Simulation summary

LiCl (lithium chloride) (No. 186) / PBEsol (remark: without LO-TO splitting) / maximum zone-center phonon frequency (no LO-TO splitting) 373 cm-1 [observed: LiCl (Fm-3m): highest zone-centre phonon = 201 cm⁻¹ (film, far-infrared transmission)]